GGA-PBEsol predicts that Bi substituting for Mg (4-fold site) in Mg$_{2}$Ti$_{3}$O$_{8}$ (#186) (1 of 4 replaced) has an a of 5.972 Å, a lattice parameter c of 9.710 Å, a ⟨d$_{NN}$⟩ (dopant site, 4-fold coordination) of 2.160 Å and a relative change in volume per atom of 5.920 %.
GGA-PBEsol predicts that Zr substituting for W (site 2 of 3) in ordered W$_{0.75}$Mo$_{0.25}$B$_{2}$ (#156) (8.33% Zr substitution) has an a of 3.007 Å, a lattice parameter c of 14.01 Å, a ⟨d$_{NN}$⟩ (dopant site, 10-fold coordination) of 2.386 Å and a relative change in volume per atom of 0.965 %.
PBEsol+D3(BJ) predicts that InBP$_{2}$(11$\bar{2}$0) surface (#160) (slab thickness = 5.4 Å) has a CBM depth below vacuum of 4.02 eV.
GGA-PBEsol gives Cl substituting for S (site 1 of 3) in Cd$_{4}$ZnS$_{3}$Se$_{2}$ (#8) (1 of 9 replaced) a ΔE$_{sub}$ of 0.58 eV.
r2SCAN+rVV10 predicts that a 2D sheet of BiTeI (#156) (2 monolayers) (remark: doubtful) has an ionization potential of 5.36 eV.
LDA predicts that GeSiCSn(11$\bar{2}$0) surface (#156) (slab thickness = 5.6 Å) has a calculated VBM–CBM gap of 0.00 eV.
SevenNet-0 (machine-learned potential) gives Cs2PbSnI6 (Pmc21) a cell volume per atom of 48.6 Å^3/atom.
EAM (force field) predicts that Pt$_{2}$AuAg (#12) has a compression modulus of 207 GPa.
GGA-PBEsol gives Hf substituting for Mo (site 4 of 4) in TiTa$_{3}$Mo$_{4}$ (#35) (12.5% Hf substitution) an a of 3.199 Å, a lattice constant b of 4.635 Å, a lattice parameter c of 17.83 Å, a ⟨d$_{NN}$⟩ (dopant site, 14-fold coordination) of 2.997 Å and a relative change in volume per atom of 1.948 %.
AM05 predicts that rock-salt ZrC (Fm-3m) has a DOS near E$_{F}$ (about ±0.4 eV) of 0.156 states/eV per atom.
PET-OMAD-S (machine-learned potential) gives a neutral Pt-on-Ag antisite in PtAgCu$_{3}$ (#160) (35-atom supercell, elemental reference states) a formation enthalpy of -0.19 eV.
GGA-PBE predicts that L1₂-ordered AgPt$_{3}$ has a cell volume per atom of 16.0 Å^3/atom. Experiment gives it a volume of 14.83 Å³/atom (diffraction).
SevenNet-0 (machine-learned potential) gives Ca substituting for Y in La$_{3}$Y (#194) (1 of 6 replaced) a ΔE$_{sub}$ of 0.17 eV.
r²SCAN predicts that B1 PbTe(110) surface (slab thickness = 9.1 Å) has a CBM depth below vacuum of 3.77 eV. In experiments on PbTe (Fm-3m), the electron affinity is 4.7 eV.
GGA-PBE predicts that the (001) surface of AgO (I41/a) (4.6 Å film) has a calculated VBM–CBM gap of 0.00 eV. In the lab, bulk AgO (P21/c) shows a band gap of 1.1 eV (upper end of a quoted experimental range).
GGA-PBEsol predicts that PdNiSi$_{2}$(010) surface (#11) (slab thickness = 5.1 Å) has a surface energy γ of 1.74 J m⁻².
LDA gives Sn substituting for Zr (site 1 of 4) in Zr$_{8}$N$_{5}$ (#115) (12.5% Sn substitution) a DOS near E$_{F}$ (about ±0.4 eV) of 0.474 states/eV per atom.
r²SCAN predicts that Ta$_{2}$SiC (#123) has a cell volume per atom of 14.0 Å^3/atom.
PBE+D3(BJ) predicts that VSn$_{4}$S$_{10}$ (#12) (remark: doubtful: the cell's symmetry or starting geometry may have kept it from a lower structure) has a mean NN distance of 2.511 Å.
LDA predicts that VCr$_{3}$B$_{3}$C(010) surface (#38) (slab thickness = 4.4 Å) (remark: doubtful) has a DOS near E$_{F}$ (about ±0.2 eV) of 1.033 states/eV per atom.
r²SCAN predicts that the (111) surface of Mo (Im-3m) (6.3 Å film) has a surface energy γ of 3.37 J m⁻². In the lab, Mo (bcc, Im-3m) shows a mean surface energy of 2.2 J/m².
PET-OMat-S+D3(BJ) (machine-learned potential) gives Pb substituting for Al (site 4 of 4) in GaAl$_{2}$N$_{3}$ (#8) (1 of 12 replaced) a ΔE$_{sub}$ of 6.05 eV.
GGA-PBEsol predicts that phenacite-type Ge$_{3}$N$_{4}$(0001) surface (slab thickness = 6.2 Å) has a surface energy γ of 2.07 J m⁻².
r²SCAN predicts that Ag$_{2}$CuSn (#11) has an a of 4.910 Å, a lattice constant b of 4.565 Å, a lattice parameter c of 6.185 Å, a volumetric mass density of 9.535 g/cm³, a mean NN distance of 2.754 Å and a β (conventional cell) of 90.03 °.